First-principles data

The (100) surface of Fe3Ir [Pmmn] (8.0 Å film) was studied in HISS, where its theoretical band gap E_g equals 0.0 eV.
The (001) surface of scheelite-type CaMoO4 [I41/a] (8.5 Å film) was studied in rev-vdW-DF2, where its theoretical band gap E_g equals 3.4 eV. Experiment gives bulk CaMoO4 (tetragonal scheelite, I41/a) a band gap of 3.79 eV (powder, UV-vis diffuse reflectance).